Compound & Symmetry & Functional & Volume per atom [Å^3/atom] & experimental value \\
\hline
ThTeClF & P21/m & r2SCAN+D4 & 24.6 & - \\
LaB3O6 & P21/c & r²SCAN & 9.1 & LaB3O6 (C2/c): volume 10.53 Å³/atom (diffraction) \\
Nd3Lu4Mg13 & R3m & r²SCAN & 25.6 & - \\
YPt & Pm-3m & GGA-PBE & 21.4 & - \\
TlRh6Sb4 & P-6m2 & r²SCAN & 18.3 & - \\
PtLa & P-6m2 & r2SCAN+rVV10 & 27.2 & - \\
W3Sc2N6 & P63/mcm & r²SCAN & 10.8 & - \\
Sn2Ti6C5 & P-3m1 & r²SCAN & 12.7 & - \\
AlZnIr2 & Fm-3m & r²SCAN & 13.4 & - \\
Al2Ta2Ti2C5 & R-3m & r²SCAN & 11.3 & - \\
Fe2LaSi2 & I4/mmm & r²SCAN & 17.1 & - \\
Pb2CdO2I2 & C2/m & r2SCAN+rVV10 & 25.4 & - \\
HfCdTlF7 & Cmcm & r²SCAN & 16.0 & - \\
NP-SnPdLa & - & GGA-PBEsol & 23.6 & - \\
defect chalcopyrite Ga2HgSe4 & I-4 & HSE06+D3 & 24.7 & - \\
Rh2NiSb3Te3 & Pmn21 & r²SCAN & 22.9 & - \\
IrTeI & P3m1 & vdW-DF-cx & 27.1 & - \\
Ga2RuAc & P21/m & r²SCAN & 22.1 & - \\
SnS & P213 & r²SCAN & 27.6 & SnS (Pnma): volume 24.54 Å³/atom (diffraction) \\
TlGeSbTe3 & P3m1 & r2SCAN+rVV10 & 31.0 & - \\
GaAuSrBa & F-43m & r2SCAN+rVV10 & 30.0 & - \\
ScHfF7 & P42nm & r²SCAN & 13.7 & - \\
TaSr5KO8 & Immm & r²SCAN & 17.0 & - \\
TlRh3B2 & R3m & r2SCAN+rVV10 & 13.3 & - \\
ThCr2Si2-type Co2LaP2 & - & r²SCAN & 15.9 & - \\
Hg2GeS4 & I-4 & r2SCAN+rVV10 & 23.3 & - \\
Bi2Pb2Ca3O12 & P-31c & r2SCAN+rVV10 & 14.3 & - \\
IrScB4 & P-6m2 & r²SCAN & 9.9 & - \\
ZrO4Te & P21/c & r2SCAN+D4 & 13.0 & - \\
Ni2Pt3Be3 & P4/mmm & GGA-PBE & 11.3 & - \\
ZnCl2 & R-3m & rev-vdW-DF2 & 21.3 & ZnCl2 (P21/c): volume 25.33 Å³/atom (diffraction) \\
cubic ZrBaO3 & Pm-3m & r2SCAN+rVV10 & 14.8 & volume 14.73 Å³/atom (diffraction) \\